HfPtSe2Te2 (P2/m), under an applied pressure of 3 GPa by DFT (PBE) → density of states within about 0.2 eV of the Fermi level 0.269 states/eV per atom
gallium aluminum arsenide (GaAl2As3) (I-4m2), +2% equibiaxial strain in (001) by DFT (PBE) → strain normal to the (001) plane -1.869 %
Cd2SeTe (R-3m) by DFT (PBE) → density 6.841 g/cm³, mean distance to the nearest neighbour 2.936 Å, lattice constant a 4.172 Å, lattice constant c 20.84 Å, mean distance from the Cd site to its 6 nearest neighbours 2.971 Å
TiSiTaC3 (Imm2) by DFT (PBE) → density of states within about 0.4 eV of the Fermi level 0.363 states/eV per atom
B2S2Te (I41md), under uniaxial strain of -1.2% in the [110] direction by DFT (PBE) → energy relative to the unstrained cell 0.985 meV/atom, uniaxial stress, positive in tension -1.536 GPa
ordered Ga0.5In0.5N (P-4m2), under an applied pressure of 1.5 GPa by PET-MAD-S 1.6+D3(BJ) (machine-learned potential) → volume 13 Å³ per atom
strontium lead titanium oxide (SrPbTi2O6) (P4/mmm) by MACE-MPA-0+D3(BJ) (machine-learned potential) → formation energy -2.9 eV per atom
ordered Ge0.25Si0.75O2 (C2/m), +1% equibiaxial strain in (010) by DFT (PBE) → hole mass (harmonic mean over directions) 1.355 m_e, energy relative to the unstrained cell 1.996 meV/atom, mean in-plane stress, positive in tension 3.839 GPa
CsCl-type LuAu by SCAN → volume 21 Å³ per atom; vs measured: volume 21.35 Å³/atom (diffraction)
Ge3Si7 (R3m) by Tersoff (force field) → elastic constant C44 48.71 GPa, Poisson's ratio (Hill average) 0.249, Vickers hardness (empirical estimate) 8.267 GPa, longitudinal speed of sound in a polycrystal 7.029 km/s, transverse speed of sound in a polycrystal 4.064 km/s, elastic Debye temperature 488.6 K
wurtzite aluminium nitride, -2.4% equibiaxial strain in (0001) by GW (G0W0@LDA) → theoretical band gap 6.5 eV; vs measured: unstrained AlN (adamantine, P63mc): band gap 6.2 eV (300 K)
Ga2AlNAs2 (I-4m2) by r2SCAN meta-GGA → formation energy -0.3 eV per atom
NaAgGeO3 (Pmm2) by MACE-MPA-0 (machine-learned potential) (remark: without LO-TO splitting) → highest zone-center phonon 801 cm⁻¹
gallium aluminum nitride (Ga2AlN3) (Immm), under uniaxial strain of -3% in the [100] direction by DFT (PBEsol) → lowest optical phonon at the zone centre (negative if imaginary) 178.1 cm⁻¹, mean electronic relative permittivity 6.807
lithium lead silicide (Li2PbSi) (P63/mmc), under an applied pressure of 1 GPa by DFT (PBEsol) → lattice constant a 4.808 Å, lattice constant c 8.418 Å, density 4.911 g/cm³, mean distance to the nearest neighbour 2.762 Å, shortest distance from Si to its first shell of neighbours 2.776 Å, longest distance from Si to its first shell of neighbours 3.097 Å
cubic strontium titanium oxide, -3% equibiaxial strain in (111) by DFT (PBEsol) → energy relative to the unstrained cell 26.97 meV/atom, mean in-plane stress, positive in tension -12.35 GPa
diamond cubic Si (Fd-3m) by HSE06 hybrid DFT → theoretical smallest direct gap 3.350 eV; vs measured: smallest direct gap 3.4 eV (diamond, approximate)
NdLaCo10 (Pmmm), -1.5% biaxial strain in the (100) plane by DFT (PBE) → magnetic moment 1.4 μB per atom
AuIn2 intermetallic (Fm-3m) by PET-MAD-S 1.6 (machine-learned potential) → volume 24 Å³ per atom; vs measured: volume 22.91 Å³/atom (diffraction)
ordered CdS0.5Se0.5 (R-3m) by DFT (PBEsol) → formation energy -0.5 eV per atom
TiTaGe2Si2 (F222) by MACE-MPA-0 (machine-learned potential) → volume 15 Å³ per atom
HfNb3 intermetallic (P2/m) by RPBE (remark: doubtful) → mean Fermi velocity 3.534 10⁵ m/s
SnGeSi4 (P3m1), under uniaxial strain of +0.75% in the [1-100] direction by DFT (PBE) → lowest optical phonon at the zone centre (negative if imaginary) 59.21 cm⁻¹
Co2HfGa2 intermetallic (I4/mmm) by MACE-MPA-0 (machine-learned potential) → lowest optical phonon at the zone centre (negative if imaginary) 48.08 cm⁻¹
InGaAl2N4 (P3m1) by PET-OMAD-S (machine-learned potential) → lowest optical phonon at the zone centre (negative if imaginary) 82.60 cm⁻¹
NbV3O8 (C2/m) by WC → magnetic moment 0.3 μB per atom
ordered PtGe0.5Si0.5 (Pmc21) by SevenNet-0 (machine-learned potential) → volume 16 Å³ per atom
K3Cu3As2 (R-3m), +3% biaxial strain in the (0001) plane by r2SCAN meta-GGA → electron effective mass 0.44 electron masses
B2NP (P-6m2) by rev-vdW-DF2 → volume 12 Å³ per atom
ordered Cd0.75Zn0.25S0.75Se0.25 (R3m) by DFT (PBEsol) → volume 24 Å³ per atom
potassium magnesium antimonide (KMgSb) (P4/nmm), -4.5% (001) biaxial strain, out-of-plane dimension fixed by DFT-LDA → hole mass (harmonic mean over directions) 0.447 m_e, energy relative to the unstrained cell 30.16 meV/atom, mean in-plane stress, positive in tension -3.966 GPa
barium strontium oxide (BaSr2O3) (P-3m1), under uniaxial strain of -1% in the [0001] direction by SevenNet-l3i5 (machine-learned potential) → energy relative to the unstrained cell 0.698 meV/atom, uniaxial stress, positive in tension -1.160 GPa